Mg3SnO4 in Pm-3m was studied in SevenNet-0 (machine-learned potential), where its atomic volume equals 12.0 Å^3/atom.

Within MACE-MPA-0 (machine-learned potential), trigonal Hg3SSeTe in P3m1, trigonal is found to have an atomic volume of 31.8 Å^3/atom.

In3PAsSb in Imm2 was studied in PBEsol, where its atomic volume equals 29.3 Å^3/atom.

hexagonal Ti<sub>4</sub>AlN<sub>3</sub> in P6<sub>3</sub>/mmc, No. 194 was studied in LDA, where its atomic volume equals 10.9 Å^3/atom. Measurements on it find a volume of 11.33 Å³/atom (diffraction).

monoclinic HfNiGeSi in Pm, No. 6 was studied in PET-OMat-S (machine-learned potential), where its atomic volume equals 15.7 Å^3/atom.

MnGa2Al in Fm-3m was studied in PBE (remark: not the ground state), where its atomic volume equals 16.5 Å^3/atom.

Within PBE, the bismuth titanium aluminum oxide Bi2TiAlO6 in #123 (at 1.5 GPa) is found to have an atomic volume of 11.7 Å^3/atom.

Within PBE+D3(BJ), Bi4S3Te3 in R3m is found to have an atomic volume of 29.2 Å^3/atom.

monoclinic K<sub>2</sub>AuF<sub>4</sub> in C2/m, No. 12 (initial space group C2/m) was studied in r2SCAN, where its atomic volume equals 17.4 Å^3/atom.

La8Co4O17 in C2 was studied in PBE+U, where its atomic volume equals 13.4 Å^3/atom.

Ge6Sn2Se7Te in Pm (-1.5% biaxial strain in the (001) plane) was studied in PBEsol (remark: doubtful: it relaxed to a cell whose proportions differ from the given one's by over 8%), where its atomic volume equals 23.1 Å^3/atom.

Within PBEsol, cubic CuRh<sub>2</sub>Se<sub>4</sub> in Fd-3m, No. 227 (ε<sub>biax</sub> = +1% in the (110) plane) is found to have an atomic volume of 19.2 Å^3/atom.